Computed values

Task: estimate the r2SCAN+rVV10 result for U$_2$H$_2$Br$_3$Cl in P3m1.
Answer: U–H nearest-neighbor distance 2.28 Å, U–Cl nearest-neighbor distance 2.89 Å, H–Br nearest-neighbor distance 3.01 Å and U–Br nearest-neighbor distance 3.01 Å

Task: estimate the r²SCAN result for La$_2$Ni$_4$ZnAs$_3$ in P-4m2.
Answer: Ni–As nearest-neighbor distance 2.39 Å, Ni–Zn nearest-neighbor distance 2.40 Å and La–Ni nearest-neighbor distance 3.15 Å

Task: estimate the r²SCAN result for Mg$_2$NiRhP$_2$ in Ibam.
Answer: average Bader charge of Mg 1.63 e, average Bader charge of Ni -0.05 e, average Bader charge of Rh -0.61 e and average Bader charge of P -1.31 e

Q: What does r2SCAN+U shifted to the HSE06 gap give for Sr$_2$V$_3$O$_9$ in Cc?
A: The refractive index at 589 nm at 9° to the c axis is 2.06, the refractive index along the b axis at 589 nm is 2.07 and the refractive index at 589 nm nearly parallel to a* is 2.10.

Task: estimate the r²SCAN result for Ni$_6$GaAl$_5$ in Cmmm.
Answer: Ni 3d partial density of states at the Fermi level per eV per Ni atom 0.45, Ga 4s partial density of states at the Fermi level per eV per Ga atom 0.046, Ga 4p partial density of states at the Fermi level per eV per Ga atom 0.24 and Al 3p partial density of states at the Fermi level per eV per Al atom 0.23

Task: estimate the r2SCAN+rVV10 result for CuSb$_2$Xe$_4$F$_{20}$ in I-4.
Answer: c-axis hole effective mass 17 m_0

Q: What does r2SCAN+rVV10 give for C$_{10}$H$_{11}$ClO$_2$ in P-1?
A: The C44 is 4.7 GPa, the C55 is 2.7 GPa, the C66 is 8.5 GPa, the C14 is -0.5 GPa, the C15 is -1.6 GPa and the C16 is -0.2 GPa.

Task: estimate the r2SCAN+U+rVV10 result for CsAgFe2I8 in P-3.
Answer: ΔE$_f$ -0.54 eV/atom

In experiments on Ba3P3I2 (Pnma), the volume is 35.46 Å³/atom (diffraction).
Task: estimate the r2SCAN+rVV10 result for Ba$_3$P$_3$I$_2$ in Pnma.
Answer: cell volume per atom 34.7 Å³ per atom

Q: What does r²SCAN give for La2CuAgSi2 in P-6m2?
A: The compression modulus is 83 GPa.

Q: What does r²SCAN give for CoNiZnSn in F-43m?
A: The cell volume per atom is 13.5 Å³ per atom.

Task: estimate the r²SCAN result for TlBSe$_3$ in Cc.
Answer: compression modulus 21 GPa

Q: What does r²SCAN give for Y$_5$Ni$_2$Al in I4/mcm?
A: The magnetic moment per atom is 0.05 μB per atom.

Q: What does r2SCAN+U+rVV10 give for Cu$_3$PdBr$_8$ in C2/m?
A: The Curie–Weiss temperature is -100 K.

Q: What does r²SCAN give for YNi2Ga5 in Immm?
A: The Ni–Ga nearest-neighbor distance is 2.29 Å and the Y–Ni nearest-neighbor distance is 3.11 Å.

Q: What does r²SCAN give for Ti$_6$CON in P4$_2$nm?
A: The Ti 3d partial density of states at the Fermi level per eV per Ti atom is 0.65, the C 2p partial density of states at the Fermi level per eV per C atom is 0.066, the O 2p partial density of states at the Fermi level per eV per O atom is 0.047 and the N 2p partial density of states at the Fermi level per eV per N atom is 0.047.